Crystal  Symmetry  Case  Method  Remark  Result  observed
Co-Ni compound Co3Ni4  C2/m, #12  -  GGA-PBEsol  -  magnetization M 1.06 μB per atom  -
YLuSc2O6 (yttrium lutetium scandium oxide)  P-3m1, #164  -  LDA  -  m_e* 0.89 m_e  -
Ir-Ni compound IrNi5  P-62m, #189  ε_biax = -1.5% in the (0001) plane  GGA-PBEsol  -  (0001) out-of-plane strain 1.137 %  -
Zr-Ag-Sn compound Zr6AgSn  Pm-3, #200  -  HSE  -  computed bandgap 0.00 eV  -
Mo2LaSi2C  P4/mmm, #123  -  r²SCAN+rVV10  doubtful: it includes the strain energy of another functional's geometry  heat of formation -0.54 eV atom⁻¹  -
Tl2LiMnH6 (thallium lithium manganese hydride)  P-3m1, #164  -  MS-B86bl  -  largest local magnetic moment (spin contribution) 2.025 μ_B  -
Zr-Fe-Au compound Zr3Fe2Au  P4/mmm, #123  -  EAM (force field)  -  VRH shear modulus G 40.09 GPa; polycrystalline Young's modulus (Hill) 109.5 GPa; elastic stiffness coefficient c11 183.5 GPa; elastic stiffness coefficient c12 108.5 GPa; elastic stiffness coefficient c13 124.4 GPa; elastic stiffness coefficient c33 145.6 GPa  -
nickel monosilicide  Pmmn, #59  -  optPBE-vdW  -  DOS within ~0.2 eV of E_F 0.305 states/eV per atom; average band velocity magnitude at E_F 5.756 10⁵ m/s  -
Ga4InN2As3  R3m, #160  -1.2% [11-20] uniaxial strain  GGA-PBEsol  -  length of lattice vector a 3.729 Å; lattice parameter c 47.07 Å; density 5.732 g cm⁻³; nearest-neighbor distance averaged over all atoms 2.210 Å; distance from gallium to the closest atom in its first coordination shell 1.931 Å; longest Ga bond length in the first coordination shell 2.464 Å  -
Cu-Ni-Sn compound Cu2NiSn3  Cmmm, #65  -  HSE  -  average volume per atom 18.4 Å3/atom  -
beta-tungstia  Pbcn, #60  -  PBEsol0  -  computed direct gap E_g,dir 3.508 eV  WO3 (P21/c): smallest direct gap = 3.5 eV (direct optical gap, photoelectrochemical)
YBrClI  P-1, #2  +1% [010] uniaxial strain  HSE06+D3(BJ)  -  computed bandgap 3.60 eV  -
K6Fe2O5 (potassium iron oxide)  Cm, #8  +1.6% [001] uniaxial strain  GGA-PBEsol  -  average volume per atom 19.6 Å3/atom  -
K4OBr2  I4/mmm, #139  +3% [110] uniaxial strain  GGA-PBEsol  -  computed bandgap 1.00 eV  -
Ag-Cu-Al compound AgCu3Al3  I4mm, #107  -  AM05  -  computed bandgap 0.00 eV  -
RbBaP (rubidium barium phosphide)  F-43m, #216  -  PET-OMAD-S (machine-learned potential)  without LO-TO splitting  ω_max(Γ) 161 cm-1  -
Mg-Pt-Ag compound Mg4Pt2Ag  R-3m, #166  ε_biax = -2.4% in the (0001) plane  HSE03  -  DOS within ~0.2 eV of E_F 0.296 states/eV per atom  -
Cd2Na2AsP  P-4m2, #115  -  r²SCAN  -  average volume per atom 22.4 Å3/atom  -
Y-Zn-Ga compound YZn2Ga2  I4/mmm, #139  -  PET-OMat-S (machine-learned potential)  -  elastic stiffness coefficient c44 37.73 GPa; isotropic Poisson ratio (VRH) 0.308; polycrystalline longitudinal elastic wave velocity v_l 4.266 km s⁻¹; transverse wave speed c_T in a polycrystalline solid 2.246 km s⁻¹; elastic-constant Debye temperature T_D 282.4 K  -
Fe-Mo compound FeMo  Pm-3m, #221  -  PBEsol+SOC  -  computed bandgap 0.00 eV  -
gallium monosulfide  I4/mmm, #139  -  TM  -  average volume per atom 17.5 Å3/atom  GaS (P63/mmc): volume = 21.57 Å³/atom (diffraction)
Sc4In3N7 (scandium indium nitride)  I4mm, #107  -  r²SCAN  -  heat of formation -1.21 eV atom⁻¹  -
Mg4ZnCdO6  C2  -  GGA-PBEsol  -  median photon energy hν for optical transitions 8.891 eV  -
LiNbO3-type magnesium titanium trioxide  -  +1.5% [1-100] uniaxial strain  r²SCAN  doubtful  m_e* 1.92 m_e  -